DFT results

With PBEsol, we obtain for TiAl2 (space group Fm-3m, cubic) (constrained to the PtAl2 lattice) (remark: without LO-TO splitting) a highest phonon wavenumber at q = 0 (without LO–TO splitting) of 387 cm^-1.
Calculations on CuAlCr2Se6 (space group R3, rhombohedral) with MACE-MPA-0 (machine-learned potential) yield an incompressibility of 38 GPa.
Calculations on Al3P2Sb (space group P3m1) with LDA yield an elastic modulus C44 of 33.40 GPa, a Poisson's ratio ν_H in the Hill approximation of 0.276, an empirically predicted hardness H_V of 5.926 GPa, an aggregate compressional wave velocity V_P of 6.278 km/s, a v_t (polycrystal) of 3.494 km/s and a Debye temperature from elastic constants of 408.6 K.
With HSE06@PBE, we obtain for zinc-blende ZnSe a calculated E_gap of 2.33 eV. When it is measured, the band gap is 2.58 eV (298 K, direct).
With PBEsol, we obtain for LiCdPdSn (space group F-43m, cubic) (remark: without LO-TO splitting) a highest phonon wavenumber at q = 0 (without LO–TO splitting) of 312 cm^-1.
With rigid-ion Morse (force field), we obtain for MgZn2O3 (space group Cmc21) (+1% biaxial strain in the (010) plane) a strain-induced change in total energy of 1.058 meV atom⁻¹ and an average in-plane normal stress (+ tensile, − compressive) of 1.448 GPa.
With GW (G0W0 from PBE), we obtain for ordered KTa0.5Nb0.5O3 (space group Amm2, orthorhombic) a calculated E_gap of 2.96 eV. Experimentally, KTa0.5Nb0.5O3 (alloy) has a band gap of 3.6 eV.
Calculations on Ge3C (space group P-4m2, tetragonal) (under biaxial strain of -2.4% in the (110) plane) with PBEsol yield an a-axis lattice constant of 3.612 Å, a c of 10.04 Å, a density of 5.833 g/cm^3, a nearest-neighbor distance averaged over all atoms of 2.169 Å, a min. Ge–1NN distance of 2.057 Å and a distance from Ge to its farthest first-shell neighbor of 2.355 Å.
With GW (G0W0 from PBE), we obtain for ordered Ga0.5Al0.5Sb (space group P3m1, trigonal) a calculated E_gap of 0.74 eV.
With revPBE, we obtain for Nb2O5 (space group P2/m) (remark: doubtful: it includes the strain energy of another functional's geometry) a relative total energy (I4/mmm phase taken as zero) of -45.40 meV atom⁻¹.
With MACE-MPA-0 (machine-learned potential), we obtain for a nanosheet of HfTeSe an average in-plane Young's modulus of the sheet of 50.95 N/m.
Calculations on a nanosheet of GeS with HSE06 yield an electron affinity (EA) of 3.09 eV.
Calculations on vacancy-ordered double perovskite Cs2TiCl6 (external pressure of 1.5 GPa) with PBEsol (remark: without LO-TO splitting) yield a highest phonon wavenumber at q = 0 (without LO–TO splitting) of 332 cm^-1.
Calculations on Mn2Cu3Ni3 (space group P4mm, tetragonal) with PET-OMat-S (machine-learned potential) yield a formation energy from the elements of -0.04 eV atom⁻¹.
With PBEsol, we obtain for ZnCdAl (space group P4mm, tetragonal) (ε_[110] = -1%, uniaxial) an atomic volume of 18.0 Å³ per atom.
With rev-vdW-DF2, we obtain for ordered W0.5Mo0.5SSe (space group Pm, monoclinic) (under biaxial strain of -1.5% in the (001) plane) an atomic volume of 18.8 Å³ per atom.
With r2SCAN+D3(BJ)-ATM, we obtain for ordered Ta0.5Nb0.5S1.25Te0.75 (space group Cm, monoclinic) (remark: doubtful) an electronic DOS in a window of about ±0.4 eV centered on the Fermi energy of 0.679 states/eV per atom.
Calculations on Ba2PdO3 (space group Immm, orthorhombic) (under biaxial strain of +1.5% in the (001) plane) with PBEsol yield an atomic volume of 17.6 Å³ per atom. When unstrained Ba2PdO3 (Immm) is measured, the volume is 17.39 Å³/atom (diffraction).
Calculations on a nanosheet of NbMoO4 (under an in-plane biaxial strain of +1.2%) with MACE-MPA-0 (machine-learned potential) yield a strain-induced change in total energy of 5.839 meV atom⁻¹ and an average in-plane stress (tensile positive) of 2.931 N/m.
With LDA, we obtain for Sn2S3Se (space group Cm) (at 3 GPa) (remark: doubtful) a m_e* of 0.28 m_e.
Calculations on Ba2SnTiO6 (space group P4mm, tetragonal) with LDA (remark: doubtful: it includes the strain energy of another functional's geometry) yield a formation energy from the elements of -3.00 eV atom⁻¹.
Calculations on ordered Rb1.5K1.5AuO (space group P-4m2, tetragonal) (ε_[110] = -2.4%, uniaxial) with revPBE+D3(BJ) yield a calculated lowest direct bandgap of 0.235 eV.
Calculations on TiNbRu2 (space group Fm-3m, cubic) (external pressure of 5 GPa) with PBE yield an atomic volume of 15.1 Å³ per atom.
Calculations on Sc4AlN5 (space group R-3m) with PET-MAD-S 1.6 (machine-learned potential) yield an atomic volume of 10.6 Å³ per atom.